Computed values

GeSb2Se2Te2 (R-3m, No. 166) was studied in DFT-r2SCAN, where its a equals 4.153 angstrom and its lattice parameter c equals 38.36 angstrom.

Within DFT-PBEsol, an Ag_Ru center in Al2RuNb (I-4m2, No. 119) (1 in 8) is found to have an a of 3.910 angstrom, a lattice parameter c of 7.916 angstrom, a doped-site bond distance d_avg, averaged over the 12 nearest neighbours of 2.811 angstrom and a per-atom volume change ΔV/V_0 of 1.252 %.

zhangpeishanite (BaFCl) was studied in DFT-r2SCAN, where its a equals 4.400 angstrom and its lattice parameter c equals 7.230 angstrom. When it is measured, a = 4.394 Å.

CoFe3B4 (Amm2, No. 38) was studied in DFT-PBEsol, where its a equals 6.018 angstrom, its unit-cell edge length b equals 2.803 angstrom and its lattice parameter c equals 7.289 angstrom.

Within DFT (LDA), thortveitite-type In2Si2O7 is found to have an a of 6.560 angstrom, a unit-cell edge length b of 8.541 angstrom, a lattice parameter c of 4.684 angstrom, a calculated density of 5.157 g/cm³, a mean nearest-neighbour distance of 1.708 angstrom and a β angle of the conventional unit cell of 102.5 °. When it is measured, a = 6.626, b = 8.604, c = 4.707 Å (single crystal, 300 K, single-crystal X-ray diffraction, on the paper's own axes) and the density is 5112 kg/m³.

Within DFT (LDA), Mg substituting for Ti (site 1 of 3) in Ti5Al2C3 (R-3m) (1 in 20) is found to have an a of 3.031 angstrom, a lattice parameter c of 47.93 angstrom, a doped-site bond distance d_avg, averaged over the 6 nearest neighbours of 2.231 angstrom and a per-atom volume change ΔV/V_0 of 0.848 %.

Within DFT-PBE, a Zn_Ga center (site 1 of 4) in ordered Ga0.8Al0.2As (R3m, No. 160) (1 in 12) is found to have an a of 4.067 angstrom, a lattice parameter c of 49.91 angstrom, a doped-site bond distance d_avg, averaged over the 4 nearest neighbours of 2.470 angstrom and a per-atom volume change ΔV/V_0 of -0.271 %.

Within DFT-PBEsol, an Al_Co center in CuCoSi2 (Pmc21, No. 26) (1 in 8) is found to have an a of 3.440 angstrom, a unit-cell edge length b of 5.681 angstrom, a lattice parameter c of 5.101 angstrom, a doped-site bond distance d_avg, averaged over the 6 nearest neighbours of 2.501 angstrom and a per-atom volume change ΔV/V_0 of 2.540 %.